Calculated properties

| formula | space group | case | method | remark | result | experiment |
|---|---|---|---|---|---|---|
| AsIn3NP | P3m1 | - | PET-MAD-S 1.6 (machine-learned potential) | without LO-TO splitting | highest Γ-point phonon frequency 513 cm^-1 | - |
| ordered GaSe0.75S0.25 | P3m1 | -3.6% biaxial strain parallel to (0001) | LDA | - | E_strained − E_unstrained 26.34 meV per atom; mean biaxial stress (tension positive) -5.296 GPa | - |
| ordered Ta0.5Nb0.5Co2 | P-6m2 | - | PET-OMat-S (machine-learned potential) | - | atomic volume 12.7 Å^3/atom | - |
| AsGa2AlN4 | P-4m2 | at 3 GPa | PBEsol | - | atomic volume 11.9 Å^3/atom | - |
| Ga3AlO6 | Cm | +2% uniaxial strain along [010], other dimensions held | PBEsol | - | E_strained − E_unstrained 3.914 meV per atom; axial stress under uniaxial loading (tensile positive) 6.496 GPa | - |
| CoW7 | Im-3m | - | LDA | - | magnetization M 0.14 μB per atom | - |
| Al2NP | P3m1 | (0001) plane strained biaxially by +2.4%, remaining dimensions unchanged | PBEsol | - | average nearest-neighbor distance 2.048 Å; shortest bond length from N to its first coordination sphere 1.907 Å; maximum distance from N to its first-shell neighbors 2.100 Å | - |
| CaH6LiTi | F-43m | at the lattice parameters of LiSrTiH6 | PBE | - | magnetization M 0.11 μB per atom | - |
| B8LaThW2 | Amm2 | (001) plane strained biaxially by +1.5%, remaining dimensions unchanged | PBEsol | - | electronic density of states near the Fermi level (within about 0.4 eV) 0.251 states/eV per atom; E_strained − E_unstrained 8.831 meV per atom; mean biaxial stress (tension positive) 7.988 GPa | - |
| tetragonal zirconium(IV) oxide | - | uniaxially strained by +3% along [110], zero transverse strain | PBEsol | without LO-TO splitting | highest Γ-point phonon frequency 624 cm^-1 | unstrained ZrO2 (tetragonal, P42/nmc): highest zone-centre phonon 648 cm⁻¹ (powder, Raman spectroscopy) |
| AlIn2P3 | I-4m2 | at the lattice parameters of In2AlAs3 | PBE0@PBE | - | calculated energy band gap 1.75 eV | - |
| ordered W1.5Mo0.5Ru | Amm2 | pressurized to 16 GPa | LDA (VWN) | - | electronic density of states near the Fermi level (within about 0.2 eV) 0.792 states/eV per atom | - |
| Sb2Te3 (diantimony tritelluride) | R-3m | -1% biaxial strain parallel to (0001) | PBE+D3(BJ) | - | atomic volume 31.2 Å^3/atom | unstrained Sb2Te3 (R-3m): volume 31.24 Å³/atom (diffraction) |
| BiO6RuSr2 | P4/mmm | - | PBE | - | magnetization M 0.26 μB per atom | - |
| AlGa2InN3P | Pm | (001) plane strained biaxially by -3%, remaining dimensions unchanged | SevenNet-0 (machine-learned potential) | - | E_strained − E_unstrained 18.59 meV per atom; mean biaxial stress (tension positive) -7.214 GPa | - |
| Mg3ZnO4 | Pm-3m | at 20 GPa | HSE06@PBE | - | calculated E_g^dir 6.167 eV | - |
| GaTe (gallium monotelluride) | - | 2D sheet | PBEsol | - | hole eff. mass (directional harmonic avg.) 2.195 mₑ; average in-plane Young's modulus of the sheet 58.93 N/m | - |
| BrCsGeI2 | Pmmm | - | PBEsol | without LO-TO splitting | highest Γ-point phonon frequency 142 cm^-1 | - |
| TaNbP2 | C2/m | - | PBE | - | calculated energy band gap 0.00 eV | - |
| Ba2SrSn3O9 | P-3m1 | on the lattice of Ba2SrTi3O9 | PBE | doubtful | hole eff. mass (directional harmonic avg.) 0.947 mₑ | - |
| NbOCl3 | P-421m | +1.2% uniaxial strain along [100] | HSE06@PBE | - | calculated E_g^dir 4.590 eV | - |
| Ga2InP3 | P3m1 | - | PBEsol | - | calculated energy band gap 0.94 eV | - |
| rhombohedral elemental bismuth | - | pressurized to 1.5 GPa | PBE | - | atomic volume 35.2 Å^3/atom | Bi (R-3m) at ambient pressure: volume 35.38 Å³/atom (diffraction) |
| galena (lead monosulfide) | - | uniaxial strain ∥ [001]: +2.4% | revPBE | - | E_strained − E_unstrained 5.260 meV per atom; axial stress under uniaxial loading (tensile positive) 2.349 GPa | - |
| NiO8Ta2Zn2 | C2/c | - | r2SCAN | - | maximum local spin moment 1.700 μ_B | - |
| Ga3P2Sb | I-4m2 | - | PBE | - | calculated energy band gap 0.27 eV | Ga3P2Sb (alloy, F-43m): band gap 1.7 eV (film, spectroscopic ellipsometry) |
| ordered Ga0.5Al0.5As | P4/mmm | - | PBEsol | - | enthalpy of formation -0.14 eV/atom | - |
| ordered Mg0.125Cd0.875O | R3m | - | PBE | - | calculated energy band gap 0.00 eV | - |
| TaNb2C3 | C2/m | C2/m order with 44% unlike pairs | SevenNet-0 (machine-learned potential) | - | enthalpy of formation -0.47 eV/atom | - |
| Ag2BiCo7Sn2 | P3m1 | - | SevenNet-0 (machine-learned potential) | without LO-TO splitting | highest Γ-point phonon frequency 205 cm^-1 | - |
| ordered In0.5Ga0.5S | P-6m2 | - | LDA | - | atomic volume 22.7 Å^3/atom | - |
| Cs2FCl | R-3m | -1.2% biaxial strain in the (0001) plane | PBEsol | - | E_strained − E_unstrained 0.730 meV per atom; mean biaxial stress (tension positive) -0.287 GPa | - |